DFT results

- Ba$_6$Mg$_7$ [R-3m], Pb$_\text{Mg}$ defect (3-fold site), on 1 of 14 sublattice sites: GAM (remark: doubtful: it includes the strain energy of another functional's geometry) energy of substitution -0.5 eV
- PbSnSSe [Cm], (010) face, film thickness 6.3 Å: DFT (r2SCAN) IP 4.9 eV
- Ag$_4$Zn$_5$Al [P4/mmm], (110) face, film thickness 5.9 Å: DFT (PBEsol) surface energy per unit area 1.1 J/m^2
- La$_3$RhAg$_2$In$_3$ [P-62m]: DFT (PBEsol) lowest zone-centre optic mode frequency (negative when imaginary) 50.80 1/cm
- ScNi$_2$Al$_2$ [P4/nmm], (100) face, film thickness 7.6 Å: hybrid DFT (HSE06) theoretical bandgap 0.0 eV
- Pb$_4$SnS$_5$ [C2/m], (110) face, film thickness 7.8 Å: DFT-LDA theoretical bandgap 1.1 eV; vs observed: bulk Pb0.8Sn0.2S (alloy, Pnma): band gap 1.22 eV (295 K, diffuse reflectance)
- LaPt$_2$Ge [Cmcm]: hybrid DFT (HSE06) (remark: doubtful: it includes the strain energy of another functional's geometry) E$_{form}$ -1.1 eV atom⁻¹
- Ca$_2$Fe$_2$Ge$_2$N [C2/m], (010) face, film thickness 9.8 Å: DFT (PBEsol) WF 3.9 eV
- Sc$_6$MnBi$_2$ [P-62m], Si$_\text{Bi}$ defect, 16.7% Si substitution: hybrid DFT (HSE06) average DOS within approximately ±0.4 eV of the Fermi level 0.441 states/eV per atom
- Ag$_7$Cu$_2$ [C2/m], (100) face, film thickness 17.3 Å: DFT-LDA (remark: doubtful: it includes the strain energy of another functional's geometry) surface energy per unit area 1.5 J/m^2
- ordered YGa$_{0.2}$Al$_{0.8}$ [P4/mmm], (110) face, film thickness 5.0 Å: DFT (r2SCAN) surface energy per unit area 1.1 J/m^2
- In$_3$Se$_4$ [R-3m], Pt$_\text{In}$ defect (6-fold site), on 1 of 12 sublattice sites: hybrid DFT (HSE06) average DOS within approximately ±0.4 eV of the Fermi level 0.124 states/eV per atom
- SrGe2O5 [P-1]: GW (G0W0@r2SCAN) median energy of optical excitations 12.46 eV
- Re$_3$MoO$_{12}$ [Pmmm], Nb$_\text{Re}$ defect (site 1 of 2), on 1 of 6 sublattice sites: DFT (r2SCAN) cell length a 3.835 Å, unit-cell parameter b 5.337 Å, lattice parameter c 10.68 Å, average distance from the dopant site to its 6 nearest neighbors 1.960 Å, atomic volume change ΔΩ/Ω$_0$ 1.785 %
- W$_3$Ag [Immm], (010) face, film thickness 6.6 Å: optB88-vdW WF 5.2 eV
- MnRuNiAl [F-43m], (110) face, film thickness 4.1 Å: DFT (PBEsol) WF 4.7 eV